Simulation summary

VC (P63/mmc) | r2SCAN | volume per atom 9 Å3/atom [experimental value: VC (Fm-3m): volume = 9.14 Å³/atom (diffraction)]
ScAlN2 (Pna21) | HSEsol | computed minimum direct energy gap 3.92 eV | crystal density 3.52 g/cm3 | energy above the convex hull of competing phases 194 meV/atom
Li11Nb12O36 (#1) | time-dependent r²SCAN | main EELS peak energy (TDDFT) 25.0 eV
RhSn (#62) | r2SCAN | bulk elastic modulus 130 GPa